Computed values

Al3As2Sb (Cm)
functional: DFT-PBE
lattice constant a: 7.220 Å
lattice constant b: 12.51 Å
lattice constant c: 4.169 Å

ScTaS6 (Pm)
functional: r2SCAN+D3(BJ)
lattice constant a: 5.059 Å
lattice constant b: 3.450 Å
lattice constant c: 8.975 Å

GeSi<sub>2</sub>O<sub>6</sub> (C2, no. 5)
functional: DFT-PBE
lattice constant a: 8.801 Å
lattice constant b: 5.000 Å
lattice constant c: 5.586 Å
density: 3.037 g/cm³
mean distance to the nearest neighbour: 1.656 Å
mean distance from Ge to its 4 nearest neighbours: 1.768 Å

TaNO (C2/m)
functional: DFT-PBEsol
lattice constant a: 13.05 Å
lattice constant b: 3.866 Å
lattice constant c: 6.698 Å
density: 8.697 g/cm³
mean distance to the nearest neighbour: 1.947 Å
β of the conventional cell: 107.6 °
lab value: a = 12.931, b = 3.874, c = 6.698 Å (powder X-ray diffraction, on the paper's own axes)

TaMoS<sub>4</sub> (P-6m2, no. 187), niobium at the tantalum position, 1 in 4
functional: PBE+D3(BJ)
lattice constant a: 3.227 Å
lattice constant c: 11.99 Å
mean distance from the doped site to its 6 nearest neighbours: 2.453 Å
change in volume per atom: -0.135 %

HfTa2C3 (I4/mmm), Mo substituting for Hf, 1 in 5
functional: DFT-r2SCAN
lattice constant a: 3.184 Å
lattice constant c: 13.48 Å
mean distance from the doped site to its 6 nearest neighbours: 2.249 Å
change in volume per atom: -1.101 %

V3Si (P42/mmc), Ta substituting for V (next to 4 Si and 10 V), under +1.5% of biaxial strain in the (001) plane, 4.17% Ta
functional: DFT-PBEsol
lattice constant a: 4.721 Å
lattice constant c: 4.615 Å
mean distance from the doped site to its 14 nearest neighbours: 2.753 Å
change in volume per atom: 0.844 %

Al2TeSe, Pb substituting for Al (next to 1 Al and 3 Te) in a sheet, 1 in 18
functional: DFT-PBE
lattice constant a: 3.979 Å
height between the outermost atoms: 5.334 Å
mean distance from the doped site to its 4 nearest neighbours: 2.933 Å
change in area per atom: 1.327 %

high-temperature tetragonal NbPO<sub>5</sub>, silicon at the phosphorus position, 1 in 4
functional: DFT-PBEsol
lattice constant a: 6.486 Å
lattice constant c: 4.039 Å
mean distance from the doped site to its 4 nearest neighbours: 1.622 Å
change in volume per atom: 0.763 %

InGaO<sub>3</sub> (R32, no. 155), molybdenum at the indium position, 1 in 8
functional: DFT-PBE
lattice constant a: 5.340 Å
lattice constant c: 14.09 Å
mean distance from the doped site to its 6 nearest neighbours: 2.123 Å
change in volume per atom: -0.382 %

alpha-CoSO<sub>4</sub>, chlorine at the oxygen position (1-fold site), 1 in 24
functional: DFT-PBE
lattice constant a: 5.510 Å
lattice constant b: 8.054 Å
lattice constant c: 6.837 Å
mean distance from the doped site to its nearest neighbour: 2.343 Å
change in volume per atom: 8.428 %

Al<sub>2</sub>B<sub>3</sub>N<sub>5</sub> (R3m, no. 160)
functional: DFT-PBEsol
lattice constant a: 2.785 Å
lattice constant c: 34.35 Å

Ta<sub>2</sub>Mo<sub>2</sub>O<sub>11</sub> (R-3m, no. 166)
functional: PBE+D3(BJ)
lattice constant a: 5.672 Å
lattice constant c: 25.36 Å
density: 5.145 g/cm³
mean distance to the nearest neighbour: 1.812 Å
mean distance from Mo to its 4 nearest neighbours: 1.772 Å
lab value: a = 5.625, c = 25.151 Å (296 K, powder X-ray diffraction)

Li7Sn2 (Cmmm)
functional: DFT-PBEsol
lattice constant a: 9.726 Å
lattice constant b: 13.69 Å
lattice constant c: 4.661 Å
lab value: a = 9.8, b = 13.8, c = 4.75 Å (diffraction, on the paper's own axes)

CdZn2Se3 (P3m1), Cu substituting for Cd (site 2 of 2), 1 in 6
functional: DFT-r2SCAN
lattice constant a: 4.065 Å
lattice constant c: 20.29 Å
mean distance from the doped site to its 4 nearest neighbours: 2.392 Å
change in volume per atom: -2.030 %

Sn<sub>2</sub>Ge<sub>3</sub>Si<sub>3</sub> (P1, no. 1), bismuth at the tin position (next to 3 Si and 1 Sn), 1 in 8
functional: DFT-PBE
lattice constant a: 4.178 Å
lattice constant b: 7.216 Å
lattice constant c: 7.226 Å
mean distance from the doped site to its 4 nearest neighbours: 2.756 Å
change in volume per atom: 1.346 %

In<sub>2</sub>GaAlO<sub>6</sub> (P-6m2, no. 187)
functional: DFT (LDA)
lattice constant a: 3.254 Å
lattice constant c: 11.84 Å

Ta2TiCN2 (Pm)
functional: DFT-r2SCAN
lattice constant a: 5.082 Å
lattice constant b: 2.904 Å
lattice constant c: 5.250 Å
β of the conventional cell: 118.9 °

NbRh (P4/mmm), Mo substituting for Nb, 1 in 16
functional: DFT-r2SCAN
lattice constant a: 2.850 Å
lattice constant c: 3.840 Å
mean distance from the doped site to its 12 nearest neighbours: 2.756 Å
change in volume per atom: -0.251 %

Sr2RuHfO6 (I4/m)
functional: DFT (LDA)
lattice constant a: 5.564 Å
lattice constant c: 7.981 Å

B4 MgS, arsenic at the sulfur position, 2.78% As
functional: DFT-r2SCAN
lattice constant a: 4.040 Å
lattice constant c: 6.429 Å
mean distance from the doped site to its 4 nearest neighbours: 2.595 Å
change in volume per atom: 0.620 %

Cd4Zn2S3Se3 (P3m1), As substituting for S (next to 1 Cd and 3 Zn), 1 in 9
functional: DFT-r2SCAN
lattice constant a: 4.130 Å
lattice constant c: 20.48 Å
mean distance from the doped site to its 4 nearest neighbours: 2.509 Å
change in volume per atom: 0.520 %

LuScTa<sub>2</sub>O<sub>8</sub> (P2, no. 3)
functional: DFT-PBE
lattice constant a: 4.902 Å
lattice constant b: 5.753 Å
lattice constant c: 5.181 Å

Ta<sub>3</sub>WMo<sub>3</sub> (R3m, no. 160), niobium at the tantalum position (site 3 of 3), under -2.25% of biaxial strain in the (0001) plane, 1 in 12
functional: DFT-PBEsol
lattice constant a: 4.400 Å
lattice constant c: 19.94 Å
mean distance from the doped site to its 14 nearest neighbours: 2.927 Å
change in volume per atom: -0.015 %